With GFN1-xTB (tight binding), we obtain for ZrGeSi₄N₈ in No. 6 (remark: doubtful: it relaxed to a cell whose proportions differ from the given one's by over 8%) a mean atomic volume of 11.7 Å³ per atom.
With LDA, we obtain for a substitutional Br impurity at the S site (Br_S) (site 2 of 4) in W₃MoS₄Te₄ in No. 6 (1 out of 8) (remark: doubtful: it includes the strain energy of another functional's geometry) a substitutional energy of 0.74 eV.
Calculations on a substitutional Ag impurity at the Cu site (Ag_Cu) in Heusler LuCu₂In (x_Ag = 25%) with PBE yield an average DOS within approximately ±0.4 eV of the Fermi level of 0.353 states/eV per atom.
Calculations on Se substituting for As (site 1 of 2) in Al3P2As in P1 (1 in 4) with r2SCANh yield a calculated widest DOS gap near the Fermi level EF of 1.898 eV and a calculated HOMO-LUMO gap of 0.000 eV.
With SevenNet-0 (machine-learned potential), we obtain for iridium oxide in No. 136 a mean atomic volume of 11.0 Å³ per atom. Experimentally, it has a volume of 10.68 Å³/atom (diffraction).
Calculations on the (110) surface of InBi in F-43m (9.7 Å film) with PBE yield an ionisation energy of 4.15 eV.
Calculations on a substitutional Ru impurity at the Ta site (Ru_Ta) in LiNbO3-type lithium tantalate (1 out of 8) with r²SCAN yield a net spin magnetisation per cell of 3 Bohr magnetons and a maximum local spin moment of 1.996 Bohr magnetons.
With LDA, we obtain for a 2D form of TiSnSe₄ in No. 10 (1L) a workfunction of 5.85 eV.
Calculations on a substitutional Ge impurity at the Ga site (Ge_Ga) in MnGa₄ in No. 166 (1 out of 24) with PBEsol yield an average DOS within approximately ±0.4 eV of the Fermi level of 0.396 states/eV per atom, a net spin magnetisation per cell of 0.000 Bohr magnetons and a maximum local spin moment of 1.177 Bohr magnetons.
Calculations on Cd₂Zn₃S₄Se(112̄0) surface in No. 160 (6.0 Å thick layer) with PET-OMat-S+D3(BJ) (machine-learned potential) yield a specific surface energy of 0.56 J/m2.
With PBE+D3(BJ), we obtain for sodium bismuth sulfide(112̄0) surface in No. 166 (4.0 Å thick layer) (remark: doubtful: it includes the strain energy of another functional's geometry) a specific surface energy of 0.48 J/m2.
Calculations on a (110) slab of VFe (thickness ≈ 10 Å) with PBEsol (remark: doubtful) yield a magnetic moment per atom of 0.18 Bohr magnetons per atom.
Calculations on RuCuAl₄(100) surface in No. 97 (8.9 Å thick layer) with MACE-MPA-0 (machine-learned potential) yield a specific surface energy of 1.59 J/m2.
With PBEsol, we obtain for Zr₄CN in No. 65 an a of 7.632 Å, a unit-cell parameter b of 7.656 Å, a lattice constant c of 3.320 Å, a density ρ of 6.691 g cm⁻³, a mean nearest-neighbor separation of 2.264 Å and a minimum interatomic distance of 2.260 Å.
With PBEsol, we obtain for Si substituting for Ga (site 1 of 3) in Ga3Al3P2As4 in P3m1 (11.1% Si) an a of 3.953 Å, a lattice constant c of 19.44 Å, a mean dopant–neighbour distance over the 4 closest atoms of 2.353 Å and a ΔV_atom/V_atom of -0.046 %.
Calculations on a substitutional Ga impurity at the Al site (Ga_Al) (next to 12 Al) in NiAl₇ in No. 139 (x_Ga = 14.3%) with PBE yield an average DOS within approximately ±0.4 eV of the Fermi level of 0.348 states/eV per atom.
With revPBE+D3(BJ), we obtain for Li₂CuGe(110) surface in No. 216 (8.5 Å thick layer) a workfunction of 3.83 eV.
With RPBE+D3, we obtain for ordered Cd₀.₂₅Zn₀.₇₅O(112̄0) surface in No. 156 (8.4 Å thick layer) (remark: doubtful: it includes the strain energy of another functional's geometry) a specific surface energy of 1.16 J/m2.
Calculations on a neutral Li interstitial in rock-salt CaSe in Fm-3m (32-atom cell, Se-rich) with LAK (remark: doubtful: it includes the strain energy of another functional's geometry) yield an E_f of 1.57 eV.
Calculations on Hf₃S₅Se in No. 8 with r2SCAN+D3(BJ) yield a mean atomic volume of 22.9 Å³ per atom.
With PET-MAD-S 1.6 (machine-learned potential), we obtain for ordered Ge₂.₅Si₁.₅C in No. 8 (remark: without LO-TO splitting) a highest optical phonon frequency at Γ of 679 cm⁻¹.
With PBE, we obtain for a neutral Ga vacancy in ScZnGaO4 in R3m (28-atom cell) a net spin magnetisation per cell of 3 Bohr magnetons and a maximum local spin moment of 0.330 Bohr magnetons.
With PBEsol, we obtain for Te substituting for Se in a sheet of NbSSe (1 in 12) (remark: doubtful: the average over energy may be far from the value at the Fermi level itself, and can even change the other way) an average DOS within approximately ±0.4 eV of the Fermi level of 0.676 states/eV per atom.
Calculations on zinc-blende indium phosphide with PET-MAD-S 1.6+D3(BJ) (machine-learned potential) yield a GH of 29.80 GPa, a Young's modulus (Voigt–Reuss–Hill average) of 77.80 GPa, an elastic modulus C11 of 90.92 GPa, an elastic modulus C12 of 54.33 GPa, an elastic modulus C44 of 41.34 GPa and a VRH Poisson's ratio of 0.305. Measurements on it find a shear modulus of 33 GPa, a Young's modulus of 86 GPa, a C11 of 101.1 GPa (298 K), a C12 of 58 GPa (cubic, single crystal, 298 K), a C44 of 46 GPa (single crystal, 298 K) and a Poisson's ratio of 0.36.